r2SCAN run on Cu2CdSiS2Se2 (space group C2), cadmium-site mercury, on 1 of 4 sublattice sites finished: a = 11.88 Å, b-axis length = 5.595 Å, c = 5.604 Å, average of the 4 shortest interatomic distances from the doping site = 2.628 Å, volume change per atom = 0.165 %
r2SCAN run on Zr3GeSi (space group C2/m), In substituting for Si, 1 in 6 finished: a = 10.18 Å, b-axis length = 10.24 Å, c = 3.732 Å, average of the 9 shortest interatomic distances from the doping site = 2.882 Å, volume change per atom = 1.825 %
r2SCAN run on NiAs-type AlP (space group P63/mmc), Si substituting for P, 1 in 24 finished: a = 3.614 Å, c = 5.688 Å, average of the 6 shortest interatomic distances from the doping site = 2.568 Å, volume change per atom = 0.561 %
r2SCAN run on c-Hf3N4, nitrogen-site arsenic, on 1 of 16 sublattice sites finished: a = 6.962 Å, volume change per atom = 11.64 %
PBEsol run on RhCoNiAl3 (space group P3m1) finished: a = 4.092 Å, c = 5.027 Å, ρ = 6.867 g cm⁻³, average nearest-neighbour interatomic distance = 2.475 Å, smallest interatomic separation = 2.455 Å
r2SCAN run on Ag3PS4 (space group Pmn21) finished: a = 7.617 Å, b-axis length = 6.933 Å, c = 6.455 Å, ρ = 4.704 g cm⁻³, average nearest-neighbour interatomic distance = 2.229 Å, mean S NN distance = 2.057 Å [experiment: a = 7.647, b = 6.858, c = 6.506 Å (diffraction, on the paper's own axes)]
r2SCAN run on Fe2AlSi (space group P4/mmm), iron-site copper, on 1 of 16 sublattice sites finished: a = 2.784 Å, c = 5.596 Å, average of the 14 shortest interatomic distances from the doping site = 2.608 Å, volume change per atom = 0.719 %
PBEsol run on MgLi3 (space group Pm-3m), Hg substituting for Li, 1 in 24 finished: a = 4.277 Å, average of the 12 shortest interatomic distances from the doping site = 2.956 Å, volume change per atom = -1.677 %
r2SCAN run on RbAu2AsS4 (space group I222), P substituting for As, 1 in 4 finished: a = 6.197 Å, b-axis length = 8.103 Å, c = 8.696 Å, average of the 4 shortest interatomic distances from the doping site = 2.077 Å, volume change per atom = -1.014 %
r2SCAN run on Ni5InTe (space group P4/mmm) finished: a = 3.731 Å, c = 7.024 Å
r2SCAN run on Cd3Zn3S4Te2 (space group P3m1) finished: a = 4.159 Å, c = 20.34 Å
HSE06 run on Y2CrMnO6 (space group P21/c) (remark: not the ground state) finished: a = 5.287 Å, b-axis length = 5.658 Å, c = 9.021 Å, ρ = 5.740 g cm⁻³, average nearest-neighbour interatomic distance = 2.004 Å, β angle of the conventional unit cell = 125.3 °
r2SCAN run on Ag2ZnSnS4 (space group I-42m), Nb substituting for Ag, 1 in 10 finished: a = 5.558 Å, c = 12.04 Å, average of the 4 shortest interatomic distances from the doping site = 2.335 Å, volume change per atom = 1.491 %
r2SCAN+D3(BJ) run on Hf3Sn2S2Se8 (space group P-3m1) finished: a = 3.748 Å, c = 30.78 Å
r2SCAN run on SnSi4 (space group I-4m2) finished: a = 4.001 Å, c = 28.46 Å
r2SCAN run on MgHg3Se4 (space group I-42m) finished: a = 6.131 Å, c = 12.23 Å
r2SCAN run on RhPt9Ni2 (space group P4/mmm), nickel-site copper, on 1 of 8 sublattice sites finished: a = 3.873 Å, c = 11.63 Å, average of the 12 shortest interatomic distances from the doping site = 2.736 Å, volume change per atom = 0.105 %
r2SCAN run on Nb2NiSi2 (space group Immm) finished: a = 3.627 Å, b-axis length = 5.039 Å, c = 7.734 Å
r2SCAN run on CaCu3S3 (space group R-3), Pb substituting for Ca, 1 in 4 finished: a = 6.625 Å, c = 20.13 Å, average of the 6 shortest interatomic distances from the doping site = 2.922 Å, volume change per atom = 1.889 %
r2SCAN run on AgCuFe2O4 (space group P-6m2), silver-site gold, on 1 of 4 sublattice sites finished: a = 3.028 Å, c = 11.96 Å, average of the 2 shortest interatomic distances from the doping site = 2.034 Å, volume change per atom = 0.001 %
r2SCAN run on MgAg2SnSe4 (space group I-42m), silver-site lead, on 1 of 10 sublattice sites finished: a = 5.965 Å, c = 12.62 Å, average of the 4 shortest interatomic distances from the doping site = 2.933 Å, volume change per atom = 2.334 %
r2SCAN run on CsBr3 (space group R-3m) finished: a = 6.513 Å, c = 12.47 Å
r2SCAN run on ZrCu7Al5 (space group Cm), aluminum-site zinc (next to 5 Al, 8 Cu and 1 Zr), on 1 of 10 sublattice sites finished: a = 9.806 Å, b-axis length = 8.482 Å, c = 4.865 Å, average of the 14 shortest interatomic distances from the doping site = 2.774 Å, volume change per atom = -0.241 %
r2SCAN run on ZrMo2N3 (space group P63/mcm), B substituting for N, 16.7% B finished: a = 5.130 Å, c = 5.790 Å, average of the 6 shortest interatomic distances from the doping site = 2.247 Å, volume change per atom = 2.866 %
r2SCAN run on Pt2CuAl3 (space group P4/mmm) finished: a = 3.110 Å, c = 8.654 Å, ρ = 10.61 g cm⁻³, average nearest-neighbour interatomic distance = 2.621 Å, average distance between Cu and its 8 nearest neighbours = 2.602 Å
PBEsol run on Fe6Co2N, (101)-oriented film, around 8 Å in thickness, indices relative to the ordered structure's axes finished: a = 5.508 Å, b-axis length = 8.290 Å, average nearest-neighbour interatomic distance = 1.988 Å, separation of the outermost nuclei along the surface normal = 6.780 Å
r2SCAN run on Ti5VN3 (space group Cmmm), O substituting for N (site 4 of 4), 1 in 12 finished: a = 6.976 Å, b-axis length = 20.56 Å, c = 2.999 Å, average of the 6 shortest interatomic distances from the doping site = 2.084 Å, volume change per atom = -0.056 %
PBEsol run on ScMnSi, (100)-oriented film, around 8 Å in thickness, indices relative to the ordered structure's axes finished: a = 3.745 Å, b-axis length = 6.629 Å, average nearest-neighbour interatomic distance = 2.478 Å, separation of the outermost nuclei along the surface normal = 5.525 Å
PBEsol run on Ta2NbP3, (10-10)-oriented film, film thickness ca. 10 Å, Miller–Bravais indices {11-20} in the underlying hexagonal lattice finished: a = 5.689 Å, b-axis length = 9.958 Å, average nearest-neighbour interatomic distance = 2.480 Å, separation of the outermost nuclei along the surface normal = 8.282 Å
PBEsol run on V3Al (space group Pm-3n), Bi substituting for Al, 1 in 8 finished: a = 4.783 Å, average of the 12 shortest interatomic distances from the doping site = 2.791 Å, volume change per atom = 1.933 %
r2SCAN run on Ni2AuGa (space group P4/mmm), gallium-site zinc, on 1 of 8 sublattice sites finished: a = 3.809 Å, c = 3.559 Å, average of the 12 shortest interatomic distances from the doping site = 2.648 Å, volume change per atom = -0.081 %
PBEsol run on FeIr3 (space group Pm-3m), iron-site gold, on 1 of 8 sublattice sites (remark: doubtful) finished: a = 3.776 Å, average of the 12 shortest interatomic distances from the doping site = 2.738 Å, volume change per atom = 2.699 %